Calculated properties

(1 0 0) orthorhombic copper germanium selenide surface (space group Imm2, no. 44), 6.1 Å thick film | r2SCAN meta-GGA | WF 5.3 eV
2H-BaCoO3 (space group P63/mmc) | PET-OMat-S (machine-learned potential) | average volume per atom 14 Å³ per atom; vs experimental value: BaCoO3 (P-6m2): volume = 13.11 Å³/atom (diffraction)
InScYN3, (010)-oriented film, film thickness ~7 Å, plane indexed on the ordered lattice | DFT (PBE) | lattice parameter a 3.345 Å | cell length b 9.936 Å | mean distance to the closest neighbouring atom 2.297 Å | thickness d from the bottommost to the topmost atom 4.725 Å
dirhodium phosphide (space group Fm-3m, no. 225), Rh_{P} (q = 0), supercell of 24 atoms, under rhodium-rich conditions | PET-MAD-S 1.6 (machine-learned potential) | formation enthalpy 2.6 eV
MoWS4 (space group Cm, no. 8), atomically thin sheet, layer count 2 | r2SCAN+D3(BJ) | mh* (harmonic average over directions) 0.989 m₀
MoN (space group P63/mmc), neutral Mo vacancy (site 2 of 2), 32-atom cell, N-rich | r2SCAN meta-GGA | formation enthalpy -1.0 eV
Ta2LiKO6 (space group R3, no. 146) | r2SCAN+rVV10 (remark: doubtful: it includes the strain energy of another functional's geometry) | E_form -2.9 eV atom⁻¹
(0 0 1) Ti2FeS4 surface (space group C2/m, no. 12), 15.2 Å thick film | vdW-DF-C09 | DOS within ~0.2 eV of EF 0.490 states/eV per atom